Computed values

HSE06+D3(BJ) gives tetragonal InSe in I4/mmm (remark: doubtful: it includes the strain energy of another functional's geometry) an energy relative to the R3m structure of 14.19 meV/atom. PET-OMat-S (machine-learned potential) predicts that tetragonal TaPd in P4/nmm (-3% biaxial strain in the (001) plane) has a lowest optical phonon at the zone centre (negative if imaginary) of 118.9 cm⁻¹. HSE06 predicts that monoclinic Cd3Al3Sb3SO2 in Cm has a density of states within about 0.4 eV of the Fermi level of 0.087 states/eV per atom. N12 gives tetragonal CaMg2Pd2 in I4/mmm a volume of 20.6 Å³/atom. LDA predicts that rhombohedral RbClF2 in R-3m (remark: doubtful: it includes the strain energy of another functional's geometry) has a formation energy of -1.89 eV/atom. PET-MAD-S 1.6 (machine-learned potential) predicts that rhombohedral Nb2AlC in R-3m (+3% biaxial strain in the (0001) plane) has a lowest optical phonon at the zone centre (negative if imaginary) of 168.8 cm⁻¹. PBEsol predicts that cubic Si in Ia-3 (at 3 GPa) has a volume of 17.4 Å³/atom. In experiments on Si (Ia-3) at ambient pressure, the volume is 18.26 Å³/atom (diffraction). SCAN predicts that SrCa4CdS6 in C2/m (remark: doubtful: it includes the strain energy of another functional's geometry) has a formation energy of -2.17 eV/atom.